Simulation summary

Within vdW-DF-cx, MoCrTe₄ in P6̄m2 is found to have a calculated VBM–CBM gap of 0.0 eV.

Within PBE, cubic potassium hexafluorosilicate in Fm3̄m (biaxially strained by +3% in the (001) plane, cell otherwise fixed) is found to have an ε(0) of 9.

Within PBEsol, SnSi₄C₅ in Cm (+0.5% uniaxial deformation along [010]) is found to have a longest C–X distance (X = first-shell neighbor) of 2.154 Å and a mean lateral strain ε_lat of -0.083 %.

Experiment gives InCrO3 (Pnma) an ordered moment of 2.5 μB (for Cr, at 1.5 K, by neutron diffraction, on a polycrystal). InCrO3 in Pnma was studied in HSE06 (remark: not the ground state), where its largest atomic spin magnetic moment equals 2.443 μB.

vacancy-ordered double perovskite cesium hafnium chloride was studied in PBEsol (remark: doubtful), where its CBM effective mass equals 1.82 mₑ.

FePtPd₂ in F4̄3m was studied in SevenNet-0 (machine-learned potential) (remark: without LO-TO splitting), where its highest optical phonon frequency at Γ equals 172 cm-1.

alpha′-Ag₃In was studied in r²SCAN+rVV10, where its calculated VBM–CBM gap equals 0.0 eV.

TiSSe in P3m1 was studied in PBE+SOC, where its density of states within about 0.2 eV of the Fermi energy equals 0.255 states/eV per atom and its mean carrier speed at the Fermi energy equals 3.604 10⁵ m/s.

MgZnO₂ in P4mm (-1.5% uniaxial deformation along [001]) was studied in PBEsol, where its a equals 3.018 Å, its lattice parameter c equals 12.52 Å, its density equals 5.313 g/cm³, its average nearest-neighbor distance ⟨dNN⟩ equals 2.080 Å, its shortest Mg–neighbor distance in the first coordination shell equals 2.064 Å and its longest Mg–X distance (X = first-shell neighbor) equals 2.135 Å.

Within LDA, CuAl₃ in Pm3̄m is found to have a density of states within about 0.2 eV of the Fermi energy of 0.352 states/eV per atom, a mean carrier speed at the Fermi energy of 12.22 10⁵ m/s, a Voigt–Reuss–Hill shear modulus of 39.98 GPa, an aggregate Young's modulus Y (VRH) of 106.5 GPa, an elastic tensor component C11 of 185.9 GPa and an elastic tensor component C12 of 64.89 GPa.

Within PET-MAD-S 1.6 (machine-learned potential), HfTi₄CN₄ in Imm2 is found to have a Voigt–Reuss–Hill shear modulus of 156.7 GPa, an aggregate Young's modulus Y (VRH) of 387.9 GPa, a Voigt-Reuss-Hill Poisson ratio ν_VRH of 0.238, a polycrystalline longitudinal sound velocity of 7.978 km s⁻¹, a polycrystalline transverse sound velocity of 4.680 km s⁻¹ and a θD^el of 713.0 K.

Within PBE, B₂NAs in P4̄m2 (in the B₂NP lattice) is found to have a calculated VBM–CBM gap of 0.0 eV.

Within PBEsol, InGaS₃ in R3c is found to have a mean atomic volume of 20 Å³/atom.

Within LDA, Ta3Co8Al in C2/m (at 3 GPa) is found to have a calculated VBM–CBM gap of 0.0 eV.

SnHfSiO6 in P2 (-1% uniaxial strain along [010]) was studied in PET-OMAD-S (machine-learned potential), where its strain energy per atom equals 0.238 meV atom⁻¹ and its longitudinal stress in uniaxial tension (+) or compression (−) equals -0.375 GPa.

In₅AlP₆ in P3m1 was studied in PBE, where its elastic tensor component C13 equals 33.44 GPa, its elastic tensor component C33 equals 123.3 GPa and its elastic tensor component C44 equals 29.25 GPa.